Simulation summary

Sc0.233Mg0.767S [Fm-3m], random alloy
functional: r2SCAN
mean atomic volume: 17.7 Å3/atom

SnS0.9Se0.1 [Pnma], random alloy
functional: r2SCAN+rVV10
mean atomic volume: 24.9 Å3/atom

Zn₀.₉₃₃Cr₀.₀₆₇Te [F4̄3m, cubic], disordered solid solution
functional: r2SCAN+rVV10
mean atomic volume: 28.2 Å3/atom

Ca₀.₁₂₅Y₀.₈₇₅VO₃ [Pnma, orthorhombic], disordered solid solution
functional: r2SCAN+U
mean atomic volume: 11.2 Å3/atom

Ni₀.₇₅Pd₀.₂₅Ge [Pnma, orthorhombic], disordered solid solution
functional: r2SCAN
mean atomic volume: 14.0 Å3/atom

CsNa₈B₂₁O₃₆ [I4̄, tetragonal]
functional: r2SCAN
mean atomic volume: 11.3 Å3/atom

Hf₂Al₄C₅ [R3̄m, rhombohedral]
functional: r2SCAN
mean atomic volume: 11.8 Å3/atom

Cu2MgSiSeS3 [Pmn21], random alloy
functional: r2SCAN
mean atomic volume: 19.4 Å3/atom

TaNb₁₁ [Immm, orthorhombic]
functional: r2SCAN
mean atomic volume: 18.0 Å3/atom

YVS4 [P-1]
functional: r2SCAN+rVV10
mean atomic volume: 24.4 Å3/atom

Mg₁.₄₇₆Mn₀.₅₂₄Si [Fm3̄m, cubic], disordered solid solution
functional: r2SCAN
mean atomic volume: 20.1 Å3/atom

Y₅Si₂.₂₅In₀.₇₅ [P6₃/mcm, hexagonal], disordered solid solution
functional: r2SCAN
mean atomic volume: 25.9 Å3/atom

ordered Mg₀.₂Hg₀.₈Te [I4̄m2, tetragonal]
functional: r2SCAN+rVV10
mean atomic volume: 34.5 Å3/atom

Ruddlesden-Popper Ba₂ZrO₄
functional: r2SCAN
mean atomic volume: 16.9 Å3/atom
experimental value: volume 17.16 Å³/atom (diffraction)

BaSrZnAl [R3m, rhombohedral]
functional: r2SCAN+rVV10
mean atomic volume: 37.4 Å3/atom

Hf₀.₇₅Cr₀.₂₅O₂ [P2₁/c, monoclinic], disordered solid solution
functional: r2SCAN
mean atomic volume: 10.9 Å3/atom